DFT results

Task: estimate the r2SCAN result for YAsO2F2 (space group P-4m2).
Answer: atomic volume 13 Å³ per atom

Task: estimate the r2SCAN result for PtLaSbO6 (space group P312) (+1.6% biaxial strain in the (0001) plane).
Answer: atomic volume 14 Å³ per atom

When unstrained Pt3V (Pm-3m) is measured, the volume is 14.59 Å³/atom (diffraction).
Q: What does r2SCAN give for L12 Pt3V (-2% uniaxial strain along [111])?
A: The atomic volume is 15 Å³ per atom.

Q: What does LDA give for TeAsBr (space group P6_3mc)?
A: The atomic volume is 27 Å³ per atom.